DFT results

compound & space group & system & observed & method & remark & result \\
\hline
Cd$_2$Al$_2$Se$_3$Te$_2$ & No. 164 & -3% (0001) biaxial strain & - & PET-MAD-S 1.6+D3(BJ) (machine-learned potential) & - & energy relative to the unstrained cell 16.10 meV/atom; mean in-plane stress, positive in tension -3.291 GPa \\
Hf2ZrTiN4 & C2/m & -1.5% biaxial strain in the (100) plane & - & r²SCAN & - & calculated band gap 0.0 eV \\
CaTiCl$_6$ & No. 148 & - & - & GGA-PBEsol & - & density 2.548 g/cm³; mean distance to the nearest neighbour 2.386 Å; lattice constant a 6.273 Å; lattice constant c 17.25 Å; mean distance from the Cl site to its first shell of neighbours 2.337 Å \\
Si7C5Ge2 & R3m & - & - & r2SCAN+rVV10 & - & volume 13 Å³/atom \\
α-Ti & No. 194 & - & volume 17.66 Å³/atom (diffraction) & mBEEF & - & volume 17 Å³/atom \\
ordered Ga$_{0.5}$Al$_{0.5}$As$_{0.5}$Sb$_{0.5}$ & No. 156 & - & - & PET-OMAD-S (machine-learned potential) & - & formation energy -0.2 eV/atom \\
Si$_5$H$_{10}$N$_2$Te$_2$ & No. 15 & at 6 GPa & - & r2SCAN+rVV10+SOC & - & volume 12 Å³/atom \\
ordered Al$_{0.5}$Ga$_{0.5}$Sb$_{0.75}$As$_{0.25}$ & No. 156 & - & - & TASK & - & hole mass (harmonic mean over directions) 0.180 m_e; median energy of the optical transitions 4.608 eV \\
V2Mo5 & C2/m & - & - & HSE & - & density of states within about 0.2 eV of the Fermi level 0.421 states/eV per atom; shear modulus (Hill average) 114.2 GPa; Young's modulus (Hill average) 300.4 GPa; Poisson's ratio (Hill average) 0.315; longitudinal speed of sound in a polycrystal 6.697 km/s; transverse speed of sound in a polycrystal 3.484 km/s \\
La$_4$Ir$_3$Cu & No. 25 & - & - & GGA-PBEsol & - & density of states within about 0.2 eV of the Fermi level 0.573 states/eV per atom \\
Cs2KMoBr6 & Fm-3m & - & - & optPBE-vdW & - & volume 38 Å³/atom \\
K$_6$OSe$_2$ & No. 164 & applied [1-100]–[0001] shear of +1.5% & - & HSE & - & calculated band gap 2.7 eV \\
TiCoNiAl & No. 93 & - & - & optB86b-vdW & - & density of states within about 0.4 eV of the Fermi level 0.841 states/eV per atom \\
tetragonal CsO$_2$ & - & - & highest zone-centre phonon 1136 cm⁻¹ (single crystal, Raman) & GGA-PBEsol & without LO-TO splitting & highest zone-center phonon frequency 1189 cm-1 \\
UReB$_3$ & No. 194 & +1.6% uniaxial deformation along [11-20] & - & HSE & - & energy relative to the unstrained cell 5.001 meV/atom; uniaxial stress, positive in tension 8.712 GPa \\
Li$_2$SrCrO$_4$ & No. 121 & - & - & LC-ωPBE & - & calculated band gap 9.4 eV \\